Computed values

## lithium germanide (Li7Ge2) (space group Cmmm, #65)
rev-vdW-DF2 results
enthalpy of formation: -0.3 eV per atom

## intermetallic NbCo2Al (space group P4/mmm, #123)
DFT (LDA) results
volume per atom: 12 Å³/atom

## intermetallic Ti4CoNiCu2 (space group P4mm, #99)
DFT-PBE results
electronic DOS in a window of about ±0.2 eV centered on the Fermi energy: 0.891 states/eV per atom
DOS spin polarization near E_F: -17.82 %
highest spin moment of any atom: 1.028 μ_B

## HfNbCN (space group P3m1, #156)
PET-OMAD-S (machine-learned potential) results
volume per atom: 11 Å³/atom

## barium strontium hafnium oxide (BaSrHf2O6) (space group P4/mmm, #123)
DFT (LDA) results
enthalpy of formation: -4.0 eV per atom

## sodium niobium sulfide (NaNbS2) (space group P63/mmc, #194), (11-20)-plane biaxial strain: -1.5%
CHGNet 0.3.0 (machine-learned potential) results
strain-induced change in total energy: 2.309 meV atom⁻¹
half-trace of the in-plane stress tensor (compression negative): -1.370 GPa

## cerium telluride (CeTe3), freestanding sheet, under an in-plane biaxial strain of +1%
DFT (LDA) results
work function: 4.9 eV

## CoNi3Si8 (space group Cmmm), -0.5% biaxial strain in the (001) plane
DFT-PBEsol results
calculated band-gap energy: 0.0 eV

## indium aluminum nitride (InAlN2) (space group P3m1, #156)
GW (G₀W₀@PBE) results
calculated band-gap energy: 1.8 eV
experimental value: Al0.5In0.5N (alloy, wurtzite, P63mc): optical gap 2.56 eV (film, sputtered on sapphire, degenerate n-type 10^20-10^21 cm-3, Burstein-Moss shifted)

## tin sulfide (SnS) (space group Fm-3m, #225), at the lattice parameters of GeS
MACE-MPA-0 (machine-learned potential) results
C11: 248.6 GPa
C12: 53.82 GPa
C44: -10.67 GPa

## Cs2Ge2Cl3Br3 (space group P-4m2, #115)
DFT-HSE06 results
calculated smallest direct gap: 1.385 eV

## InGaNSb (space group Pmc21, #26), -1% [001] uniaxial strain
PET-OMAD-S (machine-learned potential) results
volume per atom: 21 Å³/atom

## ZrSiSe (space group P4/nmm, #129)
DFT-PBEsol results
lattice constant a: 3.593 Å
lattice parameter c: 8.373 Å
density ρ: 6.093 g cm⁻³
mean nearest-neighbor separation: 2.672 Å
experimental value: a = 3.63 Å (tetragonal), density 5.98 g/cm³ (tetragonal, X-ray density)

## cesium molybdenum mercury fluoride (Cs2MoHgF6) (space group Fm-3m, #225)
DFT-r2SCAN results
highest spin moment of any atom: 1.122 μ_B

## Ba4HfZrTi2O12 (space group I4/mmm, #139), (001)-plane biaxial strain: +0.5%
PET-OMat-S (machine-learned potential) results
volume per atom: 14 Å³/atom

## indium gallium aluminum nitride (In2GaAlN4) (space group Cm, #8)
DFT-PBE results
lattice constant a: 12.37 Å
b lattice parameter: 3.363 Å
lattice parameter c: 5.870 Å
density ρ: 5.875 g cm⁻³
mean nearest-neighbor separation: 1.991 Å
angle β between the conventional lattice vectors a and c: 117.7 °

## intermetallic LaAg (space group Pm-3m, #221)
RPBE results
volume per atom: 29 Å³/atom
experimental value: volume 26.58 Å³/atom (diffraction)

## Cs2SnGeI6 (space group P4/m, #83), -3% [001] uniaxial strain
DFT-PBE results
⟨ε_⊥⟩: 0.830 %

## Ni2AsSb (space group P-6m2), at 8 GPa
MACE-MPA-0 (machine-learned potential) results
lowest optical phonon frequency at Γ (imaginary shown as negative): 141.2 cm⁻¹

## titanium vanadium oxide (TiVO4) (space group Cmmm, #65)
DFT-PBE results
density ρ: 4.352 g cm⁻³
mean nearest-neighbor separation: 1.934 Å
lattice constant a: 6.514 Å
b lattice parameter: 6.573 Å
lattice parameter c: 2.902 Å
mean distance between the vanadium site and the 6 closest atoms: 1.938 Å

## tungsten molybdenum sulfide (WMoS4) (space group Pmma, #51), pressure: 4 GPa
GFN1-xTB (tight binding) results
calculated band-gap energy: 1.4 eV
experimental value: WMoS4 (alloy, P63/mmc) at ambient pressure: band gap 1.4 eV (photoluminescence at ambient conditions)

## EuB2Se4 (space group R-3, #148)
PBE+U results
magnetization M: 1.0 μB/atom

## gamma-CuI (space group F-43m, #216)
RPBE+U results
conduction-band effective mass: 0.20 m0
experimental value: electron mass 0.3 m_e (from emission band temperature shift, exciton-electron collision emission)

## barium vanadium tantalum oxide (Ba2VTaO6) (space group P4/mmm, #123)
MACE-MPA-0 (machine-learned potential) results
bulk modulus: 143 GPa